Calculated properties

In4Au8Bi3Sb (Fmm2) by PET-OMat-S (machine-learned potential) => arithmetic mean of the Voigt and Reuss shear moduli 14.43 GPa, isotropic Young's modulus in the Voigt–Reuss–Hill (VRH) scheme 40.34 GPa, ω_max(Γ) of the simulation cell 156.3 cm^-1, ΔE_mix vs. Pmma InAu2Bi and Pmma InAu2Sb -1.586 meV/atom, isotropic Poisson ratio (VRH) 0.398, longitudinal acoustic velocity (polycrystalline average) 2.702 km/s
MgLaNi2P2 (P-3m1), (11-20) face, 7.9 Å film by DFT (PBEsol) => average DOS within approximately ±0.2 eV of the Fermi level 0.612 states/eV per atom
Nb2MoO8 (P1), Sn substituting for Nb (site 2 of 2), 1 in 6 by DFT (PBEsol) => a 3.870 angstrom, cell length b 3.896 angstrom, lattice parameter c 10.39 angstrom, ⟨dNN⟩ (dopant site, 6-fold coordination) 2.051 angstrom, relative change in mean atomic volume 0.350 %
InGa3Al8As12 (Cm) by DFT-LDA => electron effective mass 0.08 m_e
Ge2N2O (Cm), Zn substituting for Ge, 1 in 12 by DFT (r2SCAN) => ΔE_sub 4.1 eV
CaNiGa2 (Cmcm) by SG4 => average DOS within approximately ±0.2 eV of the Fermi level 0.462 states/eV per atom
CoTi2S4 (C2/m), (010) face, 5.0 Å film by DFT (r2SCAN) (remark: doubtful) => vacuum work function 5.0 eV
Sc3NiAl3Si2, (10-10)-oriented film, about 11 Å thick (on the ordered crystal's own axes), with Mg for the outermost Sc by WC => average DOS within approximately ±0.2 eV of the Fermi level 0.455 states/eV per atom
Ba5In4S7Te4 (Imm2) by hybrid DFT (HSE06) => a 4.395 angstrom, cell length b 39.49 angstrom, lattice parameter c 7.430 angstrom; vs observed: a = 4.376, b = 39.11, c = 7.345 Å (293 K, diffraction, on the paper's own axes)
Ta2WVS8 (P3m1) by DFT (r2SCAN) => average DOS within approximately ±0.4 eV of the Fermi level 0.308 states/eV per atom, spin polarisation of the electronic states near the Fermi level -25.73 %, maximum local spin moment 1.003 μB
delafossite CuAlO2 (R-3m), Tl substituting for Al, 1 in 16 by vdW-DF (remark: doubtful: it includes the strain energy of another functional's geometry) => ΔE_sub 8.2 eV
Ga3Al2N2P3 (I-4m2) by DFT (PBEsol) => arithmetic mean of the Voigt and Reuss shear moduli 61.33 GPa, isotropic Young's modulus in the Voigt–Reuss–Hill (VRH) scheme 155.8 GPa, stiffness matrix element C11 209.5 GPa, stiffness matrix element C12 52.41 GPa, stiffness matrix element C13 86.04 GPa, stiffness matrix element C33 151.4 GPa
Fe6SiGe2 (P-62m), (10-10) face, 11.2 Å film by HSEsol => vacuum work function 4.6 eV
1T-palladium diselenide, 2D slab, 3 layers by r²SCAN+D3(BJ) => mean nearest-neighbour distance 2.511 angstrom, height difference Δz between the highest and lowest atoms 12.62 angstrom, average interlayer spacing 4.996 angstrom
UCdO4 (Cmmm) by hybrid DFT (HSE06) => computed largest gap near EF 3.888 eV, computed energy gap between occupied and unoccupied states 3.888 eV
PtCu2Al (C2/m) by DFT (PBEsol) => heat of formation -0.4 eV per atom